Task: estimate the GGA-PBE result for ordered Ga0.75Al0.25As in P-4m2, No. 115 ((001) plane strained biaxially by -1%).
Answer: lowest optical phonon at the zone centre (negative if imaginary) 65.40 cm⁻¹

Task: estimate the r²SCAN result for Mo5Ge3 in I4/mcm, No. 140 ((001) plane strained biaxially by +0.8%).
Answer: density of states within about 0.4 eV of the Fermi level 0.606 states/eV per atom, energy relative to the unstrained cell 2.705 meV/atom and mean in-plane stress, positive in tension 3.539 GPa

Task: estimate the HSE06@PBE result for K2Sn2Se5 in C2/c, No. 15 (under 3 GPa).
Answer: theoretical band gap 1.61 eV

Task: estimate the PET-OMat-S (machine-learned potential) result for RhPt3Al6 in P3m1, No. 156.
Answer: volume 16.1 Å³/atom

Q: What does GGA-PBEsol give for Pb3Ti2SnO9 in Pm, No. 6 ((001) plane strained biaxially by -1%)?
A: The lattice constant a is 5.658 Å, the lattice constant b is 3.920 Å, the lattice constant c is 8.971 Å, the density is 8.513 g/cm³, the mean distance to the nearest neighbour is 2.029 Å and the shortest distance from Ti to its first shell of neighbours is 1.784 Å.

Task: estimate the GGA-PBEsol result for SnSi3C4 in P3m1 (+3% biaxial strain in the (0001) plane).
Answer: strain normal to the (0001) plane -0.737 %

Q: What does GGA-PBEsol give for NaLa2FeO6 in R-3, No. 148 ((11-20) biaxial strain, ε∥ = +2%, ε⊥ = 0)?
A: The largest spin moment on one atom is 2.335 μB, the energy relative to the unstrained cell is 7.009 meV/atom and the mean in-plane stress, positive in tension is 4.627 GPa.

Task: estimate the GGA-PBE result for ferrite (Fe).
Answer: density of states within about 0.2 eV of the Fermi level 0.968 states/eV per atom, mean Fermi velocity 3.954 10⁵ m/s, spin polarisation near the Fermi level 45.99 % and largest spin moment on one atom 2.191 μB
When Fe (Im-3m) is measured, the ordered moment is 2.18 μB (for Fe, net of 3d and 4s parts, neutron diffraction).

Task: estimate the GGA-PBEsol result for Cu2O in Pn-3m, No. 224.
Answer: volume 12.6 Å³/atom
In experiments on it, the volume is 12.97 Å³/atom (diffraction).

Task: estimate the AM05 result for SrRuNO2 in P4/mmm.
Answer: theoretical band gap 0.00 eV

Task: estimate the revTPSS result for rock salt LuTe in Fm-3m, No. 225 (remark: without LO-TO splitting).
Answer: highest zone-center phonon frequency 153 cm-1

Q: What does GGA-PBEsol give for Cu2Ga3Al3 in P-4m2 (at 5 GPa)?
A: The change in volume is -4.618 %.

Task: estimate the r2SCAN+D3(BJ) result for Al2Se2Te in R3m, No. 160.
Answer: density of states within about 0.2 eV of the Fermi level 0.189 states/eV per atom

Task: estimate the bond-order (force field) result for ZnTe ((110) plane strained biaxially by +1%).
Answer: volume 27.7 Å³/atom
As measured, unstrained ZnTe (F-43m) has a volume of 28.22 Å³/atom (diffraction).

Task: estimate the PET-OMat-S (machine-learned potential) result for Co2NCl in P3m1, No. 156.
Answer: volume 12.9 Å³/atom

Task: estimate the SevenNet-l3i5 (machine-learned potential) result for Ni3Bi4 in C2/m, No. 12 ((001) plane strained biaxially by +1%).
Answer: energy relative to the unstrained cell 1.111 meV/atom and mean in-plane stress, positive in tension 0.834 GPa